* Fe3Sn (Pm-3m): r2SCAN bulk modulus K 141 GPa
* barium bromoiodide (Pnma, No. 62), (111) surface: r2SCAN+rVV10 surface energy σ 0.41 J/m2
* ZrTiSe4 (P2/m, No. 10): r2SCAN+rVV10 average volume per atom 23.9 A^3/atom [expt.: volume = 23.13 Å³/atom (diffraction)]
* Li2Mn2C12O12·2H2O (P21/c): r2SCAN degree of flatness of the equilibrium particle shape 1.092, mean specific surface energy of the Wulff polyhedron 0.32 J/m2
* NbPd6Ag (P4/mmm), (001) surface: RPBE H adsorption energy (RPBE) -0.34 eV
* PbGeS3 (P21/c): DD-RSH-CAM with spin-orbit coupling computed bandgap 2.90 eV [expt.: band gap = 2.57 eV (monoclinic)]
* Ta4NbMo3 (Pmmm): r2SCAN enthalpy of formation -0.14 eV atom⁻¹
* inverse spinel magnesium ferrite (Imma, No. 74): r2SCAN+U+rVV10 magnetic moment 0.00 μ_B/atom [expt.: MgFe2O4 (spinel, Fd-3m): saturation moment per atom = 0.157 μB]
* TiPt8 (I4/mmm, No. 139), (301) surface: r2SCAN surface energy σ 1.86 J/m2
* Zr3Pt4Sb4 (I-42m, No. 121), (001) surface: r2SCAN (remark: may be polar) surface energy σ 1.50 J/m2
* Li4Ni3V2Sb3O16 (Cm): r2SCAN+U density ρ 5.11 g/cm^3, energy relative to the most stable decomposition products 71 meV/atom
* Rb3In2Sb3 (Cmcm, No. 63): r2SCAN+rVV10 elongation ratio of the Wulff shape 1.44, degree of flatness of the equilibrium particle shape 1.802, area fraction of the dominant facet family in the Wulff shape 42 %, mean specific surface energy of the Wulff polyhedron 0.31 J/m2, E_f of a 5 nm nanoparticle -0.400 eV atom⁻¹, equilibrium morphology sphericity 0.84
* K2CuF4 (Cmce): r2SCAN+U+rVV10 shear modulus μ 21 GPa, modulus of elasticity 55 GPa [expt.: K2CuF4 (tetragonal): shear modulus = 20.28 GPa (298 K, Hill average of single-crystal constants, Brillouin scattering)]
* KTlS (P21/m), (100) surface: r2SCAN+rVV10 surface energy σ 0.28 J/m2
* pyrite-type platinum diantimonide: r2SCAN+rVV10 (001) surface energy (lowest-energy termination) 1.01 J/m2, electron work function ϕ of the (001) facet in its energetically favoured termination 4.54 eV
* strontium peroxide (Immm, No. 71): HSE06 enthalpy of formation -1.92 eV atom⁻¹ [expt.: SrO2 (I4/mmm): formation enthalpy = -631.4 kJ/mol (298 K)]
* Ta2NiSi2 (C2/m): r2SCAN enthalpy of formation -0.66 eV atom⁻¹
* WOs3 (P6_3/mmc, No. 194): r2SCAN bulk modulus K 399 GPa
* La2Au5Ge3 (Ibam, No. 72): r2SCAN magnetic moment 0.00 μ_B/atom
* Cs3LaI6 (P42/m): r2SCAN average volume per atom 50.7 A^3/atom
* BaAl2Ti2O8 (P-3), (0001) surface: r2SCAN surface energy σ 0.60 J/m2
* Cu3TaSe2S2 (Cmm2, No. 35), (110) surface, atoms: as cut: r2SCAN+rVV10 ionization potential (semilocal DFT) 4.47 eV, CBM depth below vacuum (semi-local functional) 2.63 eV
* Ca2ZnSi2O7 (P-421m): r2SCAN, of the electrons alone, at long wavelengths birefringence Δn 0.010, index of refraction (n) 1.697 [expt.: refractive index = 1.6624 (hardystonite, at 589 nm, along c)]
* Pr2GeAs (Cmcm): r2SCAN density ρ 6.51 g/cm^3, energy relative to the most stable decomposition products 10 meV/atom, Fermi-level density of states 0.37 per eV per atom
* Fe2BeSi (I4/mmm, No. 139): r2SCAN largest atom-resolved magnetic moment 1.55 μ_B, saturation magnetic polarisation J_s 0.00 T, spin polarization ratio at the Fermi energy (absolute value) 0.00 %, energetic preference for ferromagnetism over the lowest-lying alternative ordering -33 meV per magnetic atom
* VCu2 (I4/mmm): r2SCAN bulk modulus K 149 GPa
* Ga2VO4 (Imma, No. 74), neutral v_O, at the O-rich extreme: r2SCAN+U energy of formation 4.74 eV
* Tc2Fe3Al4 (P-3m1), (10-13) surface: r2SCAN electron work function 4.63 eV
* CaMg2As2 (P-3m1, No. 164): r2SCAN+rVV10 E_b (hydrogenic donor) 50.6 meV, a_B* of a hydrogen-like donor 9.6 Å, static relative permittivity ε_r screening a point charge 13.7
* AgZnGaTe3 (I-42d): r2SCAN computed E_g (direct) 0.87 eV
* Sc6SbSe3 (P2_1/m, No. 11): r2SCAN density ρ 4.66 g/cm^3, energy relative to the most stable decomposition products 94 meV/atom, energy of cohesion 4.71 eV atom⁻¹, Fermi-level density of states 0.61 per eV per atom
* Ni5AsTe2 (I4/mmm, No. 139): r2SCAN+rVV10 (remark: another defect is cheaper) energy cost of the most favourable interchange of two atoms of different species 1.06 eV